Calculations on trigonal LiSiC (P3̄m1, #164) with r²SCAN yield a volume of 12.5 Å³ per atom.
With r2SCAN+rVV10, we obtain for rhombohedral YGaSe₃ (R3m, #160) a volume of 26.3 Å³ per atom.
With r²SCAN, we obtain for monoclinic Hf₂Ti₃GeO₁₂ (Pc, #7) a volume of 10.3 Å³ per atom.
With r²SCAN, we obtain for KNa11Al4F24 (R3) a volume of 12.0 Å³ per atom.
With r2SCAN+U, we obtain for monoclinic CuHg₃O₄ (C2/c, #15) a volume of 14.4 Å³ per atom.
Calculations on rhombohedral Mg₃Hf₂N₄ (R3̄m, #166) with GGA-PBEsol yield a volume of 12.3 Å³ per atom.
Calculations on trigonal Pb₃In₃Mo₂S₄ (P3m1, #156) with r²SCAN yield a volume of 23.7 Å³ per atom.
With r²SCAN, we obtain for tetragonal Sc₃S₄ (I4/mmm, #139) a volume of 19.7 Å³ per atom.
With rev-vdW-DF2, we obtain for orthorhombic SnICl (Pnma, #62) a volume of 33.3 Å³ per atom.
With r²SCAN, we obtain for trigonal Zr₃B₃N (P3̄m1, #164) a volume of 11.8 Å³ per atom.
Calculations on LiTiO2 (Pmc21) with r²SCAN yield a volume of 9.1 Å³ per atom.
Calculations on Co4Nb2O9 (P-3c1) with r2SCAN+U yield a volume of 10.9 Å³ per atom. In experiments on Co4Nb2O9 (P-3c1), the volume is 10.96 Å³/atom (diffraction).